Calculated properties

diffusion Monte Carlo on cohesion (with LDA's fixed nodes) gives w-AlN a cohesive energy by diffusion Monte Carlo of 5.81 eV per atom. In experiments on it, the cohesive energy is 1113 kJ/mol (heats of formation). r2SCAN+D4 gives P2H4Cl2 [#12] a magnetic moment of 0.0 μB per atom. PBEsol+DMFT at 600 K with a fixed double counting predicts that HgPdV2S4 [#12] (double counting: fixed, kelvin: 600) has a magnetic ions' share of the states at the poorer edge of the gap by DMFT, taken as 0 if there is no gap or a wide band sets it of 0.0 %. r2SCAN gives Ba2Cu2O5 [#47] a computed band gap of 0.0 eV. r2SCAN+rVV10 predicts that Na2BeF4 [#121] has a magnetic moment of 0.0 μB per atom. r2SCAN gives HfTi3Ge [#139] a formation energy of -0.4 eV per atom. r2SCAN predicts that TcP2O7 [#15] has a spin polarisation of a current along its best direction of 0.0 %, a largest altermagnetic splitting of 0.00 eV, a mean altermagnetic splitting of 0.000 eV and a lead of the best altermagnetic order over the best other of -9.6 meV per magnetic atom. r2SCAN gives CsOsO3 [P-6m2] a magnetic moment of 0.0 μB per atom. HSE06 gives BaLuNbO5 [#38] a computed least direct gap of 3.03 eV, a density of 6.89 g/cm³ and an energy above competing phases of 164 meV/atom. r2SCAN gives LaCrAsO [#129] a largest atomic moment of 3.09 μB, a magnetisation of 0.00 T, a size of the spin polarisation at Fermi level of 0.0 % and a lead of parallel spins over the best other order of -171 meV per magnetic atom. When it is measured, the ordered moment is 1.57 μB (ZrCuSiAs-type tetragonal, for Cr, 300 K, powder neutron diffraction). r2SCAN gives Ni2TaAl [Fm-3m] a formation energy of -0.5 eV per atom. r2SCAN+rVV10 gives Ni2CuZn [#139] a magnetic moment of 0.0 μB per atom.